Formula & Symmetry & Case & Functional & Volume [Å³/atom] & measured \\
\hline
cubic O$_8$Pb$_6$Si & F$\bar{4}$3m & - & DFT (r2SCAN) & 20.1 & - \\
Rb2YBiS4 & P2/m & - & r2SCAN+rVV10 & 27.7 & - \\
Ca2WC2 & Pnma & - & DFT (r2SCAN) & 18.9 & - \\
tetragonal BeC$_2$Sc$_2$ & I4/mmm & - & DFT (PBE) & 12.7 & - \\
cubic GaNbO$_6$Ra$_2$ & Fm$\bar{3}$m & - & r2SCANh & 13.6 & - \\
CsCl-type CuZr & - & without spin polarization & DFT (r2SCAN) & 17.2 & - \\
cubic BiI$_3$ & Pm$\bar{3}$m & - & DFT (PBE) & 34.4 & BiI3 (R-3): volume 42.23 Å³/atom (diffraction) \\
orthorhombic As$_2$PtRb$_2$ & Cmmm & - & DFT (PBE) & 31.8 & - \\